First-principles data

Q: What does r²SCAN give for BiNbO4 in Pnna (+1.5% shear strain between [100] and [010])?
A: The calculated E_g^dir is 3.559 eV.
In experiments on BiNbO4 (P-1), the optical gap is 3.36 eV (at an unstated temperature, by diffuse reflectance, on a polycrystal).

Q: What does PBE give for GaAlP2 in R3m (on the lattice of GaAlAs2)?
A: The mean nearest-neighbor separation is 2.483 Å and the mean distance d_avg of the 4 nearest atoms from the P site is 2.487 Å.

Task: estimate the PBE result for a nanosheet of Sb2SeTe2.
Answer: hole effective mass (harmonic mean over directions) 0.236 m_0

Q: What does PBEsol give for Rb3Sr intermetallic in Pm-3m?
A: The bulk modulus is 4 GPa.

Task: estimate the r²SCAN result for LuNiP in F-43m.
Answer: m_e* 0.63 m_0

Q: What does PBEsol give for indium gallium aluminum nitride (InGa3Al2N6) in P3m1 ((0001) plane strained biaxially by -0.75%)?
A: The atomic volume is 11.6 Å³/atom.

Q: What does PBE+D3(BJ) give for InTe in R3m?
A: The unit-cell parameter a is 4.309 Å, the c-axis length is 25.94 Å, the crystal density is 5.790 g/cm^3, the mean nearest-neighbor separation is 2.815 Å, the shortest bond length from Te to its first coordination sphere is 2.850 Å and the longest center-to-vertex distance in the Te coordination polyhedron is 2.854 Å.
Experiment gives InTe (tetragonal, I4/mcm) a density of 6.29 g/cm³.

Task: estimate the LDA result for tritantalum pentanitride in Imm2 ((001) plane strained biaxially by -3%).
Answer: hole effective mass (harmonic mean over directions) 0.429 m_0, E_strained − E_unstrained 38.72 meV atom⁻¹ and average in-plane normal stress (+ tensile, − compressive) -19.08 GPa

Task: estimate the PET-OMat-S (machine-learned potential) result for scandium bismuth iron oxide (ScBi2FeO6) in R3 ((0001) plane strained biaxially by -0.5%).
Answer: atomic volume 13.4 Å³/atom

Task: estimate the r²SCAN result for RuFe2Pd intermetallic in P4/mmm (remark: doubtful).
Answer: calculated bandgap energy 0.00 eV

Q: What does EAM (force field) give for hcp Re in P63/mmc (-0.8% uniaxial strain along [1-100])?
A: The E_strained − E_unstrained is 1.292 meV atom⁻¹ and the uniaxial stress (tension positive) is -3.497 GPa.

Task: estimate the PBEsol result for lead zinc telluride (PbZnTe2) in P-4m2.
Answer: crystal density 6.117 g/cm^3, mean nearest-neighbor separation 2.765 Å, unit-cell parameter a 4.484 Å, c-axis length 7.126 Å and mean distance d_avg of the 4 nearest atoms from the Pb site 3.102 Å